Calculated properties

[r²SCAN] BaSn5 (P6/mmm): calculated E_g = 0.00 eV [observed: band gap = 0 eV (a metal, no gap)]
[HSE06] WMoSe2Te2 (P3m1): calculated E_g = 0.97 eV